First-principles data

- rock-salt strontium oxide (Fm-3m), +1% [001] uniaxial strain: rigid-ion Morse (force field) average volume per atom 17.1 Å³ per atom; vs expt.: unstrained SrO (Fm-3m): volume 17.01 Å³/atom (diffraction)
- monoclinic ordered ZnGe₀.₅Si₀.₅N₂ (Pc), +2% [001] uniaxial strain: SevenNet-0 (machine-learned potential) average volume per atom 11.2 Å³ per atom
- InGaSb2 (Cm), Cm order with 54% unlike pairs: PBEsol average volume per atom 31.6 Å³ per atom
- trigonal Ga₂NP (P3m1): SevenNet-0 (machine-learned potential) average volume per atom 16.8 Å³ per atom
- rhombohedral Ni₃Cu₃Sn₂ (R-3m): PBE average volume per atom 13.8 Å³ per atom
- rhombohedral RuAu₄ (R-3m), (0001)-plane biaxial strain: +0.75%: SevenNet-0 (machine-learned potential) average volume per atom 17.2 Å³ per atom
- HfSiC2 (Cm): PBEsol average volume per atom 13.0 Å³ per atom
- GaAl2P3 (P3m1): PBEsol average volume per atom 20.3 Å³ per atom
- orthorhombic RbNa₅S₆ (Amm2): LDA average volume per atom 22.6 Å³ per atom
- hexagonal boron antimonide (P6₃/mmc): rev-vdW-DF2 average volume per atom 23.3 Å³ per atom
- tetragonal MoAl₂ (I4/mmm): SevenNet-0 (machine-learned potential) average volume per atom 15.4 Å³ per atom
- 4H diamond (carbon): r²SCAN average volume per atom 5.7 Å³ per atom; vs expt.: C (Fd-3m): volume 5.67 Å³/atom (283 K, diffraction)
- cubic Mn₆Ni₁₆P₇ (Fm-3m): PBE average volume per atom 11.4 Å³ per atom; vs expt.: volume 11.57 Å³/atom (diffraction)
- tetragonal strontium stannate (P4/mbm), (001)-plane biaxial strain: -0.75%: MACE-MPA-0+D3(BJ) (machine-learned potential) average volume per atom 13.3 Å³ per atom; vs expt.: unstrained SrSnO3 (Pnma): volume 13.13 Å³/atom (diffraction)
- Sr2FeTaO6 (P4/mmm), +1.6% uniaxial strain along [100]: SevenNet-0 (machine-learned potential) average volume per atom 13.2 Å³ per atom; vs expt.: unstrained Sr2FeTaO6 (P21/c): volume 12.57 Å³/atom (diffraction)
- trigonal Si₂SeCTe₅ (P3m1): r2SCAN+rVV10 average volume per atom 24.6 Å³ per atom
- orthorhombic ordered Sn₀.₁₂₅Si₀.₃₇₅Ge₀.₅ (Amm2), at a pressure of 1 GPa: PET-MAD-S 1.6 (machine-learned potential) average volume per atom 22.8 Å³ per atom
- cubic Laves phase LuAl₂, (001)-plane biaxial strain: +0.75%: PET-MAD-S 1.6 (machine-learned potential) average volume per atom 19.4 Å³ per atom
- α′-Ag₃In: PBEsol average volume per atom 17.7 Å³ per atom; vs expt.: volume 17.79 Å³/atom (diffraction)
- trigonal Al₄ZrC₄ (P-3m1), at a pressure of 12 GPa: MACE-MPA-0 (machine-learned potential) average volume per atom 11.3 Å³ per atom
- ε-InSe (P-6m2): PET-OMat-S+D3(BJ) (machine-learned potential) average volume per atom 29.3 Å³ per atom
- orthorhombic ordered Mg₀.₅Zn₀.₅O (Cmmm), (001)-plane biaxial strain: +1.6%: r²SCAN average volume per atom 12.5 Å³ per atom
- monoclinic ordered Sn₀.₂Si₀.₈ (Cm), (010)-plane biaxial strain: -1%: WC average volume per atom 22.5 Å³ per atom
- orthorhombic Ag₃Cu₃Sn₂ (Amm2), +1% [010] uniaxial strain: PBE average volume per atom 17.2 Å³ per atom